{"formula": "Co3AuNi4", "sg": "Cm, #8", "xc": "PBEsol", "volume [Å³ per atom]": 11.4}
{"formula": "Co4PtNi4", "sg": "I4/mmm, #139", "case": "+1.2% uniaxial strain parallel to [100]", "xc": "r2SCAN", "density of states within about 0.2 eV of the Fermi level [states/eV per atom]": 0.858, "spin polarisation near the Fermi level [%]": -67.01, "largest spin moment on one atom [μB]": 1.968, "energy relative to the unstrained cell [meV/atom]": 1.310, "uniaxial stress, positive in tension [GPa]": 2.920}
{"formula": "MoRuIrO6", "sg": "P3m1, #156", "case": "biaxial ε∥ = -2.4%, (0001) plane", "xc": "PET-OMat-S (machine-learned potential)", "volume [Å³ per atom]": 9.7}
{"formula": "La2Y3ScS9", "sg": "P3m1, #156", "xc": "HSE06", "volume [Å³ per atom]": 23.8}
{"formula": "CrMn2", "sg": "Fd-3m, #227", "xc": "MS2", "energy of formation [eV per atom]": 0.30}
{"formula": "ordered GeS0.5Te0.5", "sg": "R3m, #160", "case": "biaxial ε∥ = -0.75%, (0001) plane", "xc": "PBEsol", "energy relative to the unstrained cell [meV/atom]": 1.002, "mean in-plane stress, positive in tension [GPa]": -0.869}
{"formula": "WMn2Ge", "sg": "P4/mmm", "xc": "LDA", "elastic Debye temperature [K]": 426.6}
{"formula": "ordered Ta2.5Nb2.5Mn", "sg": "Pmm2, #25", "case": "ordered Pmm2 structure with 41% unlike-atom pairs", "xc": "PBEsol", "density of states within about 0.4 eV of the Fermi level [states/eV per atom]": 1.022, "energy relative to the Pmmm order [meV/atom]": -2.288}
{"formula": "Hf5In2N3", "sg": "R-3m, #166", "xc": "r2SCAN", "density of states within about 0.2 eV of the Fermi level [states/eV per atom]": 0.330}
{"formula": "CuBS2", "sg": "P2_1, #4", "xc": "LDA", "remark": "doubtful", "mean electron mass [electron masses]": 0.96}
{"formula": "MgZn3Se4", "sg": "Cc", "xc": "PBEsol", "mean electron mass [electron masses]": 0.12}
{"formula": "HfZrMo4O16", "sg": "C2, #5", "case": "biaxial ε∥ = -1%, (001) plane", "xc": "r2SCAN", "mean electron mass [electron masses]": 1.61}
{"formula": "Ti2Fe2Rh2SiAl", "sg": "P-4m2, #115", "xc": "BEEF-vdW", "net moment [μB per atom]": 0.12}
{"formula": "layered perovskite distrontium titanate", "observed": "volume = 13.58 Å³/atom (diffraction)", "xc": "r2SCAN", "volume [Å³ per atom]": 13.7}
{"formula": "Ta2Pd", "sg": "I4/mcm, #140", "case": "at the lattice parameters of Ta2Ni", "xc": "r2SCAN", "mean distance to the nearest neighbour [Å]": 2.569, "mean distance from the Pd site to its 10 nearest neighbours [Å]": 2.599}
{"formula": "Sr2Sc2O5", "sg": "P4/mmm, #123", "case": "-1% uniaxial strain parallel to [100]", "xc": "r2SCAN", "energy relative to the unstrained cell [meV/atom]": 0.090, "uniaxial stress, positive in tension [GPa]": -0.196}
{"formula": "PdSn4", "sg": "Ccce", "case": "+3% uniaxial strain along [100]", "xc": "PBEsol", "remark": "doubtful", "energy relative to the unstrained cell [meV/atom]": 5.830}
{"formula": "AgInSiSe4", "sg": "I-4, #82", "xc": "PBEsol", "remark": "doubtful", "static permittivity": 11.6}
{"formula": "Zr6FeBi2", "sg": "P-62m, #189", "xc": "r2SCAN", "energy of formation [eV per atom]": -0.32}
{"formula": "lanthanum lutetium oxide", "sg": "P3m1, #156", "case": "-0.75% uniaxial strain parallel to [11-20]", "xc": "PBEsol", "mean electron mass [electron masses]": 1.08}
{"formula": "Ba2AgIn4Al3", "sg": "P-4m2, #115", "xc": "LDA", "remark": "doubtful", "density of states within about 0.2 eV of the Fermi level [states/eV per atom]": 0.348}
{"formula": "BaLaFeTiO6", "sg": "I-4", "xc": "PBEsol", "remark": "not the ground state", "onset of strong absorption (10 per μm) [eV]": 1.959, "reflectance at 589 nm [%]": 28.33, "refractive index at 589 nm": 3.120, "extinction coefficient at 589 nm": 0.662, "refractive index at 193 nm": 2.076, "extinction coefficient at 193 nm": 0.907}
{"formula": "HfTaNb", "sg": "P3m1, #156", "xc": "RPA@r²SCAN", "remark": "doubtful: it includes the strain energy of another functional's geometry", "energy of formation [eV per atom]": 0.06}
{"formula": "MgAlInHfO6", "sg": "R3, #146", "xc": "EV93", "hole mass (harmonic mean over directions) [m_e]": 3.121}